| Formula | Symmetry | System | Method | Remark | Result | observed |
|---|---|---|---|---|---|---|
| Ba2N | R-3m | (0001)-plane biaxial strain: -1.2% | PBE | - | density of states within about 0.2 eV of the Fermi level 0.636 states/eV per atom; mean Fermi velocity 2.793 10⁵ m/s | - |
| antifluorite K2Se | Fm-3m | - | PW91 | - | mean electron mass 0.32 electron masses | - |
| Ta2Ru3Ti | P-3m1 | - | MACE-MPA-0 (machine-learned potential) | - | shear modulus (Hill average) 26.56 GPa; Young's modulus (Hill average) 76.50 GPa; elastic constant C11 273.5 GPa; elastic constant C12 194.2 GPa; elastic constant C13 173.3 GPa; elastic constant C33 288.4 GPa | - |
| zinc-blende ZnS | F-43m | - | PBE | - | mean electron mass 0.17 electron masses | electron mass = 0.34 m_e (zincblende, average mass at zone centre) |
| ordered Sn0.25Si0.75 | P-4m2 | fixed GeSi3 cell | PBEsol | doubtful | density of states within about 0.2 eV of the Fermi level 0.033 states/eV per atom | - |
| BaS3 | P-421m | - | PBEsol | - | hole mass (harmonic mean over directions) 0.801 m_e; shear modulus (Hill average) 25.98 GPa; Young's modulus (Hill average) 64.39 GPa; elastic constant C11 66.75 GPa; elastic constant C12 36.70 GPa | - |
| AlBNP | P3m1 | -1% uniaxial strain along [1-100] | HSE06 | - | calculated band gap 1.90 eV | - |
| rock-salt CaS | - | at a pressure of 2 GPa | LDA | without LO-TO splitting | top optical phonon 257 cm⁻¹ | CaS (Fm-3m) at ambient pressure: highest zone-centre phonon = 229 cm⁻¹ (single crystal, infrared reflection) |
| ordered Ge0.75Si0.25 | P-4m2 | (001)-plane biaxial strain: -1.5% | PBEsol | - | elastic constant C33 139.3 GPa; elastic constant C44 65.51 GPa; energy relative to the unstrained cell 4.489 meV/atom; mean in-plane stress, positive in tension -2.202 GPa; Poisson's ratio (Hill average) 0.228; longitudinal speed of sound in a polycrystal 5.700 km/s | - |
| RuRh | R-3m | - | PBEsol | - | density of states within about 0.2 eV of the Fermi level 0.986 states/eV per atom; mean Fermi velocity 6.273 10⁵ m/s; Drude plasma energy (mean over directions) 9.324 eV; Drude plasma energy (in the basal plane) 9.575 eV; Drude plasma energy (along c) 8.801 eV; resistivity times mean free path, ρλ (mean over directions) 4.122 10⁻¹⁶ Ω m² | - |
| FeSi-type AlPt | - | at a pressure of 7.5 GPa | PBEsol | - | Poisson's ratio (Hill average) 0.330; longitudinal speed of sound in a polycrystal 5.223 km/s; transverse speed of sound in a polycrystal 2.634 km/s; elastic Debye temperature 365.4 K | - |
| rock-salt TiN | - | at a pressure of 7.5 GPa | r²SCAN | - | density of states within about 0.2 eV of the Fermi level 0.397 states/eV per atom; mean Fermi velocity 7.457 10⁵ m/s | - |
| pyrite FeS2 | Pa-3 | at a pressure of 15 GPa | GLLB-SC | doubtful | hole mass (harmonic mean over directions) 1.782 m_e | - |
| NaInS2 | R-3m | - | LDA | - | volume 19.9 Å³ per atom | volume = 20.76 Å³/atom (diffraction) |
| delafossite GaCuO2 | R-3m | - | LDA | - | calculated band gap 0.80 eV | band gap = 2.55 eV (powder, optical absorption) |
| LaKS2 | R-3m | (0001)-plane biaxial strain: +4.5% | PBEsol | - | energy relative to the unstrained cell 30.16 meV/atom; mean in-plane stress, positive in tension 3.703 GPa | - |
| perovskite-type YRh3B | Pm-3m | - | r²SCAN | - | volume 14.6 Å³ per atom | volume = 14.44 Å³/atom (diffraction) |
| Ga3P2Sb | I-4m2 | - | WC | - | volume 22.7 Å³ per atom | - |
| WTaCSi | P3m1 | - | PBEsol | - | volume 13.0 Å³ per atom | - |
| α-Ti | P63/mmc | at a pressure of 12 GPa | RPBE | - | volume 16.2 Å³ per atom | Ti (P63/mmc) at ambient pressure: volume = 17.66 Å³/atom (diffraction) |
| cubic AlP | - | - | PBE | - | mean electron mass 0.33 electron masses | - |
| NbO | Pm-3m | at a pressure of 1.5 GPa | LDA | - | volume 11.8 Å³ per atom | NbO (Pm-3m) at ambient pressure: volume = 12.44 Å³/atom (diffraction) |
| Pb2CdS3 | P-3m1 | - | PBEsol | - | volume 23.6 Å³ per atom | - |
| LiIrIn2 | Fm-3m | - | PET-OMAD-S (machine-learned potential) | without LO-TO splitting | top optical phonon 319 cm⁻¹ | - |